{"compound": "GeP3", "space_group": "R-3m", "system": "r2SCAN structure", "method": "PBEsol + Boltzmann transport with a constant mean free path", "remark": "the same calculation in r2SCAN missed its lab check", "ordinary Hall coefficient R_0 at 295 K in a weak field parallel to a (negative for electron-like carriers) [×10⁻¹⁰ m³/C]": -2.03, "low-field ordinary Hall coefficient R_H at 295 K for B ∥ c [×10⁻¹⁰ m³/C]": -2.56, "low-field ordinary Hall constant at 295 K, averaged over field directions (positive if hole-like) [×10⁻¹⁰ m³/C]": -2.20}
{"compound": "splitting of a free LaH3 molecule into neutral LaH2 and H fragments", "method": "PBE0-D3(BJ)//ωB97X-D3(BJ)", "remark": "not checked against measurements", "ΔE_diss(0 K) [eV]": 2.78}
{"compound": "Ge-H bond cleavage in Ge(SiH3)3-H (a cluster model of SiGe) by F⁻ in aqueous solution", "system": "extra explicit H2O: 3, etchant: 1 mol/L, pathway: direct, no adduct", "method": "ωB97M-V/SMD//B3LYP-D4", "remark": "this method missed its lab check", "G(reactant complex) − G(separated reactants) at 25 °C [kJ mol⁻¹]": 37.1, "Gibbs energy of the first transition state relative to the separated reactants (Ge-F forms, Ge-O forms and Ge-H breaks, 25 °C) [kJ/mol]": 181.2, "ΔG of the intermediate vs. separated reactants (bond broken, new group bound to the center, 25 °C) [kJ mol⁻¹]": 180.1, "G(TS2) − G(separated reactants) for H transfer at 25 °C [kJ mol⁻¹]": 182.0, "free energy of the product complex with respect to the isolated reactants at 25 °C [kJ mol⁻¹]": 58.2}
{"compound": "the C54 TiSi2(001) / 7 atomic planes of N-terminated rock-salt TaN(111) / C54 TiSi2(001) junction", "system": "listed from the bottom up, matched at 3:7:3 surface cells, strained by up to 0.4%, each crystal's close-packed rows turned from the last one's by 18° then 18°, with a the shortest axis and c the longest", "method": "r2SCAN + Landauer transport", "remark": "this method missed its lab check on sharp joins of pure metals; an idealized interface", "areal resistance [fΩ m²]": 3.72, "mean electron reflectivity [%]": 66.8, "G/A (Landauer) [×10¹⁵ S/m²]": 0.1794}
{"compound": "molybdenite (molybdenum disulfide)", "space_group": "P63/mmc", "system": "N(S)-N(S), 2H polytype, at the measured lattice, charge 0, atom: S with 3 Mo at 2.40 Å, 5.3 Å from the defect", "method": "r2SCAN ΔSCF", "remark": "such values missed their lab check, which had only other elements", "E_B(S 2p) − E_B(S 2p, perfect crystal) [eV]": 0.00, "S 2p BE shift due to initial-state effects, relative to the perfect lattice [eV]": 0.00, "final-state contribution to the S 2p core-level shift relative to the perfect crystal [eV]": 0.00}
{"compound": "interstitial F in a stack of monoclinic ZrO2(010) between TiN(001) electrodes", "system": "1.9 Å from the electrode's outer plane at interface 1, 9.2×10¹³ per cm²", "method": "LAK", "remark": "one site in one model; the defect moves or rebonds away from this site; not checked against measurements", "formation energy at the metal gate Fermi level, chemical potential from F2 molecules [eV]": -5.22}
{"compound": "gaseous BMe(OH)2", "system": "name: dihydroxy(methyl)borane", "method": "ωB97X-D3(BJ)", "Hirshfeld charge on B [e]": 0.26, "methyl ligand Hirshfeld charge q(Me) [e]": -0.07, "minimum Hirshfeld charge of any OH ligand [e]": -0.10, "maximum Hirshfeld charge among the hydroxo ligands [e]": -0.09}
{"compound": "ligand redistribution RhCl(PF3)2(g) + SiH2Cl2(g) → RhH(PF3)2(g) + SiHCl3(g)", "method": "PW6B95-D3(BJ)//ωB97X-D3(BJ)", "remark": "not checked against measurements", "enthalpy change at 298 K from the separated reactants to the singlet activated complex of step 1 of 2 [kJ mol⁻¹]": -61.1}
{"compound": "α-cristobalite SiO2(101) surface with 4.9 single silanol groups per nm²", "system": "C atom (in C10H12HfLaO3; bonded to H, 2 C and La; one of 10 alike) of the adsorbed product of the step Hf-O-H* + LaCp3 → Hf-O-La(C5H5)2* + CpH (earlier: HfCl4 binds at O-H and loses Cl as HCl, then H2O replaces the grafted group's Cl with OH, releasing HCl (three times)), θ = 0.61 nm⁻²", "method": "r2SCAN ΔSCF on r2SCAN+rVV10 geometries", "remark": "its lab check passed, but had no case like this; the product may have lower forms; less sure, as electrons probably drifted into a level that the hole pulls down", "C 1s core-electron binding energy (CEBE) from the adsorbate-free substrate's vacuum level on a scale anchored to one measured line [eV]": 289.69}
{"compound": "hydrogen-terminated Si(001)-2×1 surface", "system": "reaction SiH3CH3(g) + H* → SiH2CH3* + H2(g) (exchange with a surface group; the two bonds swap partners) at a surface Ge atom next to Ge, computational cell spanning 2.36 nm^2", "method": "transition-state theory on HSE06-D3(BJ)//r2SCAN+rVV10 with a CCSD(T) cluster correction", "remark": "not checked against measurements", "log10 of the first-order rate constant in s⁻¹ for barrier crossing from the adsorbed state at 800 °C": 1.9}
{"compound": "the reaction Ru(C6H6)(tmm)(g) + 8 O3(g) → Ru(s) + C6H6(g) + 4 CO2(g) + 3 H2(g) + 8 O2(g)", "system": "tmm: trimethylenemethane", "method": "rev-vdW-DF2", "remark": "this method missed its lab check, putting depositions too far uphill", "ΔE_rxn (electronic) [eV]": -27.86, "reaction free energy at 200 °C with each gas at 1 bar [eV]": -32.75, "reaction free energy at 300 °C with each gas at 1 bar [eV]": -33.69, "reaction free energy at 400 °C with each gas at 1 bar [eV]": -34.62}
{"compound": "reaction W((CH3)3CN)2(N(CH3)2)2* → W((CH3)3CN)2(CH3NCH2)(N(CH3)2)* + H* on W(110)", "method": "r2SCAN+rVV10//rev-vdW-DF2", "remark": "this method puts whole depositions too far uphill", "reaction energy with each species adsorbed separately [eV]": -1.29}
{"compound": "zircon-type hafnium silicate", "system": "point defect W(i), μ_i = μ_i(pure element) for every species", "method": "r2SCAN with HSE06 band edges", "remark": "a lower state may be missing; not checked against measurements", "midgap formation energy [eV]": 7.45, "preferred defect charge q with the electron chemical potential at mid-gap [e]": 2}
{"compound": "gaseous Ga(NH3)", "system": "name: amminegallium", "method": "ωB97M-V//ωB97X-D3(BJ)", "remark": "not checked against measurements", "VIE [eV]": 4.91, "adiabatic ionisation energy [eV]": 4.92, "adiabatic electron affinity EA_ad (anion fragments into a weakly bound complex) [eV]": 0.04, "vertical detachment energy (VDE) of the anion as a loosely bound fragment complex [eV]": 0.35}
{"compound": "hydroxylated m-ZrO2(-111) slab carrying 4.5 bridging OH per nm²", "system": "reaction O-[C3H9Si]* + Ru(EtCp)2 → O-Ru(EtCp)* + [C3H9Si]EtCp (Ru(EtCp)2 = bis(ethylcyclopentadienyl)ruthenium) at a full inhibitor layer of (dimethylamino)trimethylsilane (bound by SiMe3(NMe2) + H* → SiC3H9* + C2H7N; 3.0 per nm²), less one molecule per cell,, 1.33 nm² periodic slab, gas held at 10 Pa", "method": "transition-state theory on r2SCAN+rVV10", "remark": "not checked against measurements; from a constrained structure, not a true saddle; with estimated vibrations", "log10 of the attempt frequency for reaction from the adsorbed state in s⁻¹ at 250 °C": 12.5, "log10(k/s⁻¹) from the adsorbed state at 250 °C": -37.6}
{"compound": "amorphous indium gallium zinc oxide with an atomic ratio of In:Ga:Zn = 1:1:4", "system": "O atom (bonded to 1 Ga and 3 Zn at 1.85 to 2.07 Å), pristine structure from quench run 1", "method": "DFT-r2SCAN", "remark": "such values missed their lab check; a learned potential made the glass", "¹⁷O QCC (C_Q) [MHz]": -2.42, "asymmetry η_Q of the quadrupole coupling tensor": 0.09}
{"compound": "reaction Al(C2H5)3* → Al(C2H5)2* + C2H5* on Al-terminated RuAl(100) precovered with 1.9 tmm per nm²", "system": "1.07 nm² cell, tmm: trimethylenemethane", "method": "rev-vdW-DF2", "remark": "this method missed its lab check on clean surfaces' barriers; the barrier may be too high, as the path starts above the reactants' lowest state", "forward barrier E_a,fwd, referenced to the adsorbed reactant [eV]": 1.14, "transition-state energy relative to the gas-phase reactant [eV]": -0.50, "transition-state destabilisation relative to the clean surface, both energies referenced to the gas (positive = less stable) [eV]": 0.40}
{"compound": "beta-gallium oxide", "space_group": "C2/m", "system": "point defect N(O), at the 4i position with 3 Ga nearest neighbours at 1.87 Å on average", "method": "DFT-r2SCAN", "Bader charge on N for defect charge state q = +1 [e]": -0.91, "Bader charge on N for defect charge state q = 0 [e]": -1.18, "Bader charge on N for defect charge state q = -1 [e]": -1.66}
{"compound": "Y-doped, O-deficient Pca2_1 Hf0.5Zr0.5O2 with Y on 6.25% of cation sites and O vacancies on 1.56% (charge-compensating) plus 3.12% (uncompensated) of the O sites", "system": "no applied stress, random alloy modelled by one Hf15Zr15Y2O61 SQS, single-domain, axis convention: 1 the longest axis, 3 parallel to P on the fluorite-referenced branch", "method": "DFT-HSE06", "remark": "not checked against measurements", "elastic tensor component C11 [GPa]": 334, "elastic tensor component C22 [GPa]": 382, "elastic tensor component C33 [GPa]": 375, "elastic tensor component C23 [GPa]": 127, "elastic tensor component C13 [GPa]": 103, "elastic tensor component C12 [GPa]": 134}
{"compound": "La2Rh2Cd", "space_group": "P4/mbm", "system": "r2SCAN lattice parameters and atomic positions", "method": "DFT-HSE06", "ballistic-limit conductance per cross-sectional area, current crossing the (001) plane [×10¹⁵ S/m²]": 0.407, "ballistic-limit conductance per cross-sectional area, current crossing the (100) plane [×10¹⁵ S/m²]": 0.302, "ballistic-limit conductance per cross-sectional area, current crossing the (110) plane [×10¹⁵ S/m²]": 0.283, "ballistic-limit conductance per cross-sectional area, current crossing the (101) plane [×10¹⁵ S/m²]": 0.389, "ballistic-limit conductance per cross-sectional area, current crossing the (111) plane [×10¹⁵ S/m²]": 0.376}
{"compound": "CaCoSi", "space_group": "P4/nmm", "system": "r2SCAN lattice parameters and atomic positions", "method": "DFT-HSE06", "remark": "without dispersion, so weakly bound layers or chains may lie too far apart", "a-axis ρ₀λ figure of merit in the constant-mean-free-path approximation [×10⁻¹⁶ Ω m²]": 18.0, "ρλ along the c axis at constant λ [×10⁻¹⁶ Ω m²]": 14.8, "ρλ (constant λ, from direction-averaged σ) [×10⁻¹⁶ Ω m²]": 16.8}
{"compound": "TiO2:Y,F (rutile, 1 Y_Ti + 1 F_O in 8 f.u.)", "system": "lowest-energy configuration found, relaxed at zero stress, space group Cm, ideal rutile axes a ≤ b, single domain, clamped, 0 K", "method": "DFT (LDA)", "remark": "the same calculation in r2SCAN+rVV10 missed its lab check; undoped rutile TiO2 comes out much too soft", "avg. static dielectric constant κ": 65.4, "static dielectric constant ε_0 in the a direction": 66.4, "static permittivity ε_b": 66.4, "c-axis static dielectric constant": 63.5}
{"compound": "splitting of adsorbed SiCl2I2 into adsorbed SiCl2I and one iodine adatom on the silicon-terminated (10-11) plane of hexagonal MoSi2", "method": "rev-vdW-DF2", "remark": "the surface itself rearranges", "transition-state Si–I bond length for the bond being broken [Å]": 2.79, "magnitude of the TS imaginary frequency with the slab atoms held fixed [1/cm]": 44, "net Bader charge of the adsorbate at the transition state [e]": -0.20, "ΔZPE‡ (forward) [eV]": -0.02}
{"compound": "surface decomposition of SiH3Br* to SiH2Br* + H* on the Si termination of Mo3Si(110)", "method": "rev-vdW-DF2", "remark": "not checked against measurements", "reaction energy with each species adsorbed separately [eV]": 0.22}
{"compound": "bixbyite-type Y2O3(111) with 9.3 HCl per nm² adsorbed on the clean surface", "system": "in-plane supercell area: 1.94 nm2", "method": "r2SCAN+rVV10", "remark": "a rebuilt layer, which a real surface needn't reach; from a provisional projection", "average ICOHP of the Cl-Y bonds for added Cl coordinated to 2 Y [eV]": -2.83, "mean ICOBI per Cl–Y bond, added Cl with 2 Y neighbours": 0.42}
{"compound": "γ-titanium aluminide", "method": "r2SCAN+rVV10//rev-vdW-DF2 in VASP", "heat of formation [eV atom⁻¹]": -0.5, "experiment": "formation enthalpy = -72.7 kJ/mol"}
{"compound": "gas-phase dissociative ionization e⁻ + EtCOMe → CH3CO⁺ + C2H5 + 2 e⁻", "system": "parent molecule: 2-butanone", "method": "CCSD(T)//ωB97X-D3(BJ)", "thermochemical onset at 0 K [eV]": 10.47}
{"compound": "O3 adsorbed on GaN(0001), with NH2 on three in four of the top Ga atoms and NH3 on the rest", "system": "coverage 0.95 per nm², intact", "method": "HSE06-D3//r2SCAN+rVV10", "remark": "not checked against measurements; the slab has an unscreened polarization field; at best metastable, as a reacted form is lower in r2SCAN+rVV10", "adsorbate binding energy E_b (more negative = stronger binding) [eV]": -0.18}
{"compound": "step in which adsorbed MoO(OH)I2 and adsorbed H react to give adsorbed MoOI2 and adsorbed H2O on Mo(110)", "method": "r2SCAN+rVV10//rev-vdW-DF2", "remark": "this method puts whole depositions too far uphill", "reaction energy with each species adsorbed separately [eV]": 1.31}
{"compound": "HCl/Si(100) at a coverage of 5.1 HCl per nm² (starting from the clean p(2×2) buckled-dimer surface)", "system": "recoil ejection of SiHCl from the surface, individual trajectory after a 6.046 eV surface-normal kick toward the vacuum on SiHCl as a whole, linked to the slab by 2 Si–Si bonds, its Si located 1.93 Å below the uppermost atom, 1.18 nm² cell at 0 K", "method": "r2SCAN molecular dynamics", "sphere-integrated magnetic moment on the SiHCl fragment after 291.97 fs [μ_B]": 0.00}
{"compound": "single Ru adatom on the Au(100) surface", "method": "RPBE", "remark": "the same calculation in r2SCAN+rVV10 missed its lab check on barriers; the adatom is metastable, as it's lower once it enters or rearranges the surface", "minimum activation energy for surface diffusion by hopping [eV]": 1.145, "activation barrier for atomic exchange between the adatom and the surface layer [eV]": 0.162}
{"compound": "Al,Ge-codoped m-Hf0.5Zr0.5O2 (P21/c), 12.5% Al and 6.25% Ge per cation site, compensating V_O on 3.12% of O sites", "system": "stress-free, Hf13Zr13Al4Ge2O62 SQS supercell, one configuration", "method": "r2SCAN+rVV10", "mean static dielectric constant at fixed strain": 19.0, "lowest eigenvalue of the clamped static dielectric tensor": 16.8, "intermediate principal static κ at fixed strain": 18.9, "largest eigenvalue of the static dielectric tensor at fixed strain": 21.3}